Calculated properties

SCAN+rVV10 run on Au2AsPO8 (space group C2), +2.4% uniaxial strain along [010] (remark: doubtful: it relaxed to a cell whose proportions differ from the given one's by over 8%) finished: calculated band gap = 2.53 eV
RS-DDH run on SrCa3O4 (space group Pm-3m), +3% biaxial strain in the (001) plane finished: calculated band gap = 5.83 eV
LDA run on rhombohedral CdBe3S3Se (space group No. 160) finished: calculated band gap = 0.64 eV
PBEsol+DMFT run on orthorhombic RuB2 (space group No. 59), [001], [100] shear strain component = +1.5% finished: calculated band gap = 0.00 eV; vs measured: unstrained RuB2 (Pmmn): band gap 0 eV (a metal, no gap)
HISS run on orthorhombic Nb (space group No. 70), under 9 GPa pressure finished: calculated band gap = 0.00 eV; vs measured: Nb (phase not stated) at ambient pressure: band gap 0 eV (a metal, no gap)
HSE06 run on orthorhombic BeCd2Mg2Se5 (space group No. 44) finished: calculated band gap = 2.41 eV
HSE06 run on tetragonal Cu2LuLaO2Se2 (space group No. 99), +2% biaxial strain in (100), no Poisson relaxation finished: calculated band gap = 1.90 eV
EV93 run on monoclinic CuAuCs4As2 (space group No. 12), under uniaxial strain of +0.75% in the [100] direction finished: calculated band gap = 1.16 eV
HSEsol run on hexagonal In2ZnIr (space group No. 194) finished: calculated band gap = 0.00 eV
revTPSS run on trigonal HfZr2S2Se4 (space group No. 156), same cell size and shape as Zr2PtS2Se4 finished: calculated band gap = 0.29 eV
HSE06 run on Mg6Tl2N (space group Fm-3m) finished: calculated band gap = 0.00 eV
PBEsol run on rhombohedral NaNCO (space group No. 148) finished: calculated band gap = 4.98 eV
HSE06 run on wurtzite CdS (space group P63mc), +1.5% uniaxial strain along [1-100] finished: calculated band gap = 1.95 eV; vs measured: unstrained CdS (P63mc): band gap 2.5 eV
r2SCAN run on Ba4Zr3PbO12 (space group Im-3m) finished: calculated band gap = 2.81 eV
DD-r²SCANH run on LuVO4 (space group Cmcm) finished: calculated band gap = 6.02 eV; vs measured: LuVO4 (I41/amd): band gap 3.8 eV (single crystal)
LDA run on monoclinic SnHf2SSe5 (space group No. 8), under uniaxial strain of +3% in the [010] direction finished: calculated band gap = 0.00 eV
HSE06 run on triclinic GaLuRb2Br5Cl (space group No. 1) finished: calculated band gap = 4.45 eV
DD-PBE0 run on orthorhombic SrBaO2 (space group No. 51) finished: calculated band gap = 4.41 eV
HISS run on monoclinic Au2Br3Cl (space group No. 6), under 8 GPa pressure (remark: doubtful: the run may have ended in a false, metastable or unconverged electronic or spin state) finished: calculated band gap = 0.00 eV
HSE06 run on orthorhombic Mg2SrO3 (space group No. 71) finished: calculated band gap = 4.98 eV
HSE06 run on chalcopyrite CdGeAs2 (space group I-42d) finished: calculated band gap = 0.46 eV; vs measured: band gap 0.53 eV
rSCAN run on monoclinic Pb3ZnMg2Se3Te3 (space group No. 8), same cell size and shape as Mg2ZnCd3Se3Te3 finished: calculated band gap = 0.93 eV
r²SCAN+D3(BJ)-ATM run on orthorhombic MgLi2Br4 (space group No. 65) finished: calculated band gap = 5.46 eV
AM05 run on orthorhombic SiO2 (space group No. 40) finished: calculated band gap = 5.85 eV; vs measured: SiO2 (quartz, P3121): band gap 9.0 eV (approximate)